Computed values

Ba₅Nb₂O₉(O₂) [#15]
functional: r²SCAN
me*: 2.20 m0

CrO₃ [#38]
functional: r2SCAN+rVV10
average volume per atom: 14.4 A^3/atom
experiment: CrO3 (Ama2): volume = 14.71 Å³/atom (diffraction)

Na₃In₂CrO₆ [#12]
functional: r2SCAN+U shifted to the HSE06 gap
direct absorption edge (α = 1 μm⁻¹): 4.63 eV
calculated absorption edge offset above Eg: 0.86 eV
direct absorption edge (α = 10 μm⁻¹): 5.13 eV
direct contribution to the absorption coefficient at 589 nm: 0.00 per μm
ideal solar conversion efficiency of a 0.5 micron thick PV cell without phonon-assisted absorption: 0.0 %

Mg₂In₂Se₄S [#164]
functional: r2SCAN+rVV10
ΔHf: -1.05 eV/atom

Tl₂CeSbS₄ [#74]
functional: r2SCAN+rVV10 shifted to the HSE06 gap
zero-frequency electronic refractive index: 3.33
high-frequency dielectric constant: 11.1
real part of the complex refractive index at 589 nm: 3.83
optical anisotropy Δn in the long-wavelength limit: 0.201
589 nm birefringence: 0.023
direct absorption edge (α = 1 μm⁻¹): 0.85 eV

Sc₆GeSe₅ [#12]
functional: r²SCAN
ε1 at 633 nm: 3.6
imaginary part of the dielectric constant at a wavelength of 633 nm: 3.8

Na2Co(CO3)2 [P-1]
functional: r2SCAN+U
effective mass of holes at 8° to the b-axis: 2.7 m0
hole effective mass at 20° from the a* axis: 3.3 m0
effective hole mass along a direction tilted 5° from the normal to the a–b plane: 10 m0

Rh₅Sn₃ [#55]
functional: r²SCAN
color coordinate L*: 81
CIELAB a*: -1
b* coordinate in CIELAB colour space: 5
colour coordinate C* (CIELAB): 5

Na2HfTeO6 [R-3]
functional: r²SCAN
ΔHf: -2.26 eV/atom

Li₂NpSbTe₄ [#10]
functional: r2SCAN+rVV10 shifted to the HSE06 gap
zero-frequency electronic refractive index: 3.43
high-frequency dielectric constant: 11.8
real part of the complex refractive index at 589 nm: 4.22
optical anisotropy Δn in the long-wavelength limit: 0.318
589 nm birefringence: 0.434
direct absorption edge (α = 1 μm⁻¹): 1.56 eV

Fe₂Rh [#65]
functional: r²SCAN
bulk modulus K: 210 GPa

CaPt₅As [#148]
functional: r²SCAN
color coordinate L*: 81
CIELAB a*: 0.00
b* coordinate in CIELAB colour space: 3
colour coordinate C* (CIELAB): 3

RbBi(SeO₄)₂ [#148]
functional: r²SCAN
NN Se–O separation: 1.61 angstrom
NN Bi–O separation: 2.36 angstrom
NN Rb–O separation: 3.11 angstrom

CaZn₂In [#51]
functional: r²SCAN
unscreened free-electron (Drude) plasma energy: 5.41 eV
unscreened plasma energy (minimum over polarisation directions): 4.96 eV
energy of the lowest-lying plasmon: 11.48 eV
plasmonic figure of merit −ε′/ε″ at 633 nm: 0.41
total solar absorptance of an opaque surface: 32 %
luminous transmittance T_lum for a 10 nm thin film: 18 %

Hf₂Cr₂C₃ [#12]
functional: r²SCAN
modulus of elasticity in shear: 145 GPa
Young's modulus (Y): 346 GPa
Poisson's ratio: 0.20
ρ_calc: 10 g/cm3
bulk modulus B: 188 GPa
universal anisotropy: 0.32

Hf4AlC2 [Cmcm]
functional: r²SCAN
NN Hf–C separation: 2.26 angstrom
NN Hf–Al separation: 2.73 angstrom